Simulation summary

compound; space group; system; expt.; theory; remark; result
In₂Ga₅P₆Sb; R3m; +1.5% biaxial strain parallel to (0001); -; r2SCAN meta-GGA; -; cell volume per atom 23.5 Å³ per atom
AgCuF₆ (silver copper fluoride); P312; +2.4% shear, axes [1-100] and [0001]; -; r2SCAN meta-GGA; -; "⟨d_NN⟩ 1.901 angstrom; shortest bond length from Cu to its first coordination sphere 1.878 angstrom; distance from Cu to its farthest first-shell neighbor 1.888 angstrom"
Ba₂PbAl intermetallic; R3m; -; -; DFT (PBEsol); -; calculated E_g 0.00 eV
C5H3ClN2O2; P1; at 4 GPa; C5H3ClN2O2 (P1) at ambient pressure: volume 11.50 Å³/atom (100 K, diffraction); PET-MAD-S 1.6+D3(BJ) (machine-learned potential); -; cell volume per atom 9.5 Å³ per atom
Fe₆GaTl intermetallic; P4/mmm; -; -; DFT (PBEsol); -; "density of states within about 0.2 eV of the Fermi energy 0.458 states/eV per atom; electron spin polarization in an energy window around E_F -43.79 %; largest atomic spin magnetic moment 2.425 Bohr magnetons; MAE (positive for easy axis) 0.070 meV atom⁻¹; MAE per unit volume (positive for easy-axis anisotropy) 0.884 MJ/m³; orbital moment of the most magnetic element 0.064 Bohr magnetons"
Ga₃Al₅N₈ (gallium aluminum nitride); P1; P1 chemical order, 58% hetero-pairs; -; r2SCAN meta-GGA; -; ΔE_f -1.31 eV per atom
Ba₃Al₂In₄ intermetallic; C2/m; -; -; r2SCAN meta-GGA; without LO-TO splitting; top zone-centre optical mode 241 1/cm
Zr₃CP; Cmcm; -; -; HSE12; -; density of states within about 0.2 eV of the Fermi energy 0.296 states/eV per atom
Hf4NbS8Te2; P3m1; -; -; optB86b-vdW; -; calculated E_g 0.00 eV
Y₃GeN; Pm-3m; -; -; PET-OMat-S (machine-learned potential); -; "polycrystalline longitudinal sound velocity 5.413 km s⁻¹; transverse sound velocity v_t of the polycrystalline aggregate 3.130 km s⁻¹; elastic Debye temperature θ_D 375.2 K"
CdNi2Br6; P-31m; -; -; DFT-LDA; -; ΔE_f -0.84 eV per atom
ScAuGa intermetallic; P-6m2; -; -; DFT (PBEsol); -; cell volume per atom 17.9 Å³ per atom
Mn₂GeSn; P4/mmm; at the lattice parameters of Mn₂GeAl; -; DFT-LDA; -; orbital moment of the most magnetic element 0.016 Bohr magnetons
C4H9P7; P21/m; -; -; r²SCAN+D3(BJ); -; average electron effective mass 1.16 m0
Sr₃Sc₂O₇ (strontium scandium oxide); I4/mmm; -; -; SCAN+rVV10; -; cell volume per atom 14.4 Å³ per atom
Ni₂MoGe₂Si₄; C222; -; -; r2SCAN meta-GGA; -; "density 6.328 g/cm3; ⟨d_NN⟩ 2.422 angstrom; cell length a 4.698 angstrom; b 7.885 angstrom; c 6.672 angstrom; mean Ni-site bond distance (CN = 10) 2.640 angstrom"
BaSr₂Ti₃O₉ (barium strontium titanium oxide); P4/mmm; +3% biaxial strain parallel to (100); -; MACE-MPA-0 (machine-learned potential); -; "elastic strain energy 21.13 meV atom⁻¹; mean biaxial stress (tension positive) 8.472 GPa"
Ca2LaNbO6; P21/c; -; -; r2SCAN meta-GGA; -; harmonic average of the effective mass of holes over crystal directions 3.161 m0
TiAu6Sn; C2/m; +2.25% biaxial strain in the (001) plane; -; DFT (PBEsol); -; calculated E_g 0.00 eV
Cu2GaFeO4; P-6m2; -; -; MACE-MPA-0 (machine-learned potential); -; bulk elastic modulus 133 GPa
Mn₈Ge (manganese germanide); I4/mmm; (001)-plane biaxial strain: +1.6%, cell clamped out of plane; -; r2SCAN meta-GGA; -; "density of states within about 0.2 eV of the Fermi energy 1.075 states/eV per atom; elastic strain energy 9.291 meV atom⁻¹; mean biaxial stress (tension positive) 8.355 GPa"
CdSeO₄; Cmcm; -; -; evGW@r²SCAN; -; calculated E_g 5.28 eV
ZnMoF₆ (zinc molybdenum fluoride); I4/mmm; -; -; r2SCAN meta-GGA; -; cell volume per atom 15.6 Å³ per atom
MgV2O4; I41/amd; at 5 GPa; MgV2O4 (spinel, Fd-3m) at ambient pressure: density 4.246 g/cm³ (X-ray density); r2SCAN meta-GGA; -; "cell length a 5.809 angstrom; c 8.511 angstrom; density 4.399 g/cm3; ⟨d_NN⟩ 1.947 angstrom; shortest bond length from O to its first coordination sphere 1.928 angstrom; distance from O to its farthest first-shell neighbor 2.036 angstrom"